Benchmark for lacunar spinel V4GeSe8

### Density
| source | value | notes |
|---|---|---|
| lab | 5.787 g/cm³ | cubic, calculated from X-ray cell |
| DFT (PBEsol) | 5.966 g/cm³ | calculated |

### Lattice constant a
| source | value | notes |
|---|---|---|
| lab | 10.159 Å | 300 K, X-ray powder diffraction |
| lab | 10.139 Å | cubic |
| DFT (PBEsol) | 10.04 Å | calculated |